Calculated properties

## MgSiO3 [Cm, monoclinic]
HSE06@PBE results
calculated lowest direct bandgap: 3.440 eV
experimental value: MgSiO3 (enstatite, Pbca): band gap 8.8 eV (300 K, normal-incidence specular reflectance)

## SrPbHf2O6 [Amm2, orthorhombic]
mBJ results
calculated lowest direct bandgap: 4.622 eV

## InAl2BP4 [P3m1, trigonal]
HSE06@PBE results
calculated lowest direct bandgap: 0.937 eV

## Ge4SSe3 [Pm, monoclinic], uniaxial [001] strain of +1%
GW (G₀W₀@PBE) results
calculated lowest direct bandgap: 1.285 eV

## Sr2HfZrN4 [C2/m, monoclinic]
DFT (PBEsol) results
calculated lowest direct bandgap: 0.651 eV

## MgAg2SiSe4 [I-4, tetragonal], fixed MgAg2SiS4 cell
MS2 results
calculated lowest direct bandgap: 2.044 eV

## SnZnS2, two-dimensional structure
r2SCAN meta-GGA results
calculated lowest direct bandgap: 2.274 eV

## rorisite (CaFCl) [P4/nmm], +3.6% biaxial strain in the (100) plane, other dimensions held
PBE0@PBE results
calculated lowest direct bandgap: 7.835 eV

## Ga2B3P5 [Imm2, orthorhombic], uniaxial [001] strain of -2.4%
HSE06@PBE results
calculated lowest direct bandgap: 1.355 eV

## SiC [P3m1], +1% uniaxial strain along [0001]
GFN1-xTB (tight binding) results
calculated lowest direct bandgap: 2.921 eV
experimental value: unstrained SiC (3C, F-43m): smallest direct gap 6.0 eV (298 K)

## 3R-MoSe2, +1.5% equibiaxial strain in (0001)
GW (G₀W₀@PBEsol) results
calculated lowest direct bandgap: 1.815 eV
experimental value: unstrained MoSe2 (P63/mmc): smallest direct gap 1.42 eV (bulk)

## Sn2PtS4Se2 [P-3m1, trigonal]
GW (G₀W₀@PBE) results
calculated lowest direct bandgap: 1.711 eV

## CdSn3O4, two-dimensional structure
DFT (PBE) results
calculated lowest direct bandgap: 1.596 eV

## Cd2ZnCl6, two-dimensional structure, ε_biax = +2.4% in plane
WC results
calculated lowest direct bandgap: 4.195 eV

## YInN2 [P4/nmm, tetragonal], uniaxial [110] strain of +0.8%
HSE06@PBE results
calculated lowest direct bandgap: 1.873 eV

## Al2AsSb [R3m, rhombohedral]
HSE03 results
calculated lowest direct bandgap: 0.907 eV

## GeBi2Sb2S7 [P-3m1, trigonal]
HSE06@PBE results
calculated lowest direct bandgap: 0.857 eV

## KCaCO3F [P-6m2, hexagonal]
B3LYP results
calculated lowest direct bandgap: 6.331 eV

## SrCaZrTiO6 [P-42c, tetragonal], +2% strain along [001], no Poisson relaxation
HSE06 hybrid DFT results
calculated lowest direct bandgap: 4.383 eV

## Zn2Ge2AsP3 [C2, monoclinic], at 1.5 gigapascals
r2SCAN meta-GGA results
calculated lowest direct bandgap: 1.526 eV

## Ge2Si [P3m1, trigonal]
HSE06@PBE results
calculated lowest direct bandgap: 1.139 eV

## SiSe2 [P3121]
HSE06@PBE results
calculated lowest direct bandgap: 2.477 eV

## Be3CdS2Se2 [R3m, rhombohedral]
DFT (PBEsol) results
calculated lowest direct bandgap: 1.173 eV

## Sc6InAlN8 [P-42m, tetragonal]
HSE06 hybrid DFT results
calculated lowest direct bandgap: 3.466 eV

## SnSi3O8 [Cmmm, orthorhombic], -2.4% strain along [001], no Poisson relaxation
DFT-LDA results
calculated lowest direct bandgap: 4.103 eV

## θ-Al2O3 [C2/m], +2% uniaxial strain along [001]
DFT (PBE) results
calculated lowest direct bandgap: 4.940 eV
experimental value: unstrained Al2O3 (α, R-3c): band gap 8.8 eV (direct)

## BaPbSr2Hf4O12 [I4/mmm, tetragonal], +1% equibiaxial strain in (001)
r2SCAN meta-GGA results
calculated lowest direct bandgap: 4.274 eV

## beta-Li3N [P6_3/mmc, hexagonal], +1.5% equibiaxial strain in (10-10)
HSE06@PBE results
calculated lowest direct bandgap: 3.353 eV

## HfZrTi2O8 [C2/m], -0.5% biaxial strain in the (100) plane
DFT (PBE) results
calculated lowest direct bandgap: 2.124 eV

## SbNbO4 [Cmmm, orthorhombic]
WC results
calculated lowest direct bandgap: 0.400 eV
experimental value: SbNbO4 (Pna21): band gap 3.1 eV (powder)

## GaAlAs2 [P3m1, trigonal], -1.6% equibiaxial strain in (0001)
HSEsol results
calculated lowest direct bandgap: 1.646 eV

## LiCl [P63mc], -2.4% biaxial strain in the (0001) plane, other dimensions held
GW (G₀W₀@LDA) results
calculated lowest direct bandgap: 9.095 eV
experimental value: unstrained LiCl (Fm-3m): band gap 9.4 eV